Simulation summary

Compound & Space group & System & observed & Theory & Remark & Result \\
\hline
trigonal SnPt2SSe5 & #156 & +3% biaxial strain in the (0001) plane & - & TM & - & mean density of states in a window of roughly ±0.2 eV centred on E_F 0.138 states/eV per atom \\
trigonal Cd5ZnSTe5 & #156 & - & - & r2SCAN meta-GGA & - & cell volume per atom 32.4 Å³/atom \\
hexagonal CsZnP & #187 & - & - & r2SCAN0+SOC & - & calculated band-gap energy 2.32 eV \\
tetragonal La4SnSe3 & #139 & - & - & DFT (PBEsol) & - & cell volume per atom 29.0 Å³/atom \\
Al2CS & R-3m & - & - & r2SCAN-L & - & cell volume per atom 12.0 Å³/atom \\
tetragonal TiNi2Zn & #123 & - & - & HSE06 hybrid DFT & - & elastic-constant Debye temperature T_D 358.8 K \\
Sc2CoGa & P4/mmm & - & - & DFT (PBEsol) & - & formation energy per atom -0.52 eV/atom \\
monoclinic RbOsOBr4 & #12 & - & - & r2SCAN+D3(BJ) & doubtful: the average over energy may be far from the value at the Fermi level itself, and can even change the other way & mean density of states in a window of roughly ±0.2 eV centred on E_F 0.859 states/eV per atom \\
cubic NbRuCu4 & #216 & - & - & r2SCAN meta-GGA & - & calculated band-gap energy 0.00 eV \\
orthorhombic MgGa2GeN4 & #25 & - & - & RPA@r2SCAN & - & formation energy per atom -0.59 eV/atom \\
orthorhombic ZrMo3S8 & #44 & - & - & r2SCAN+D3(BJ) & doubtful: the average over energy may be far from the value at the Fermi level itself, and can even change the other way & mean density of states in a window of roughly ±0.4 eV centred on E_F 0.264 states/eV per atom \\
Ag2MnGaSe4 & Fmm2 & - & - & HSE06 hybrid DFT & - & largest local spin magnetic moment μ_spin 4.317 μ_B \\
cubic perovskite lead titanium oxide & - & - & PbTiO3 (P4mm): volume = 12.68 Å³/atom (298 K, diffraction) & DFT (PBEsol) & - & cell volume per atom 12.1 Å³/atom \\
Ba2ScFeO6 & P4/mmm & P4/mmm order with 67% unlike pairs & - & DFT (PBEsol) & - & magnetization M 0.33 μB per atom \\
monoclinic Sr3Mg2Sb4 & #12 & - & - & r2SCAN meta-GGA & - & cell volume per atom 32.2 Å³/atom \\
orthorhombic iron disilicide & #64 & - & smallest direct gap = 0.87 eV (β, 77 K, optical measurements) & TASK & - & calculated minimum direct band gap 1.151 eV \\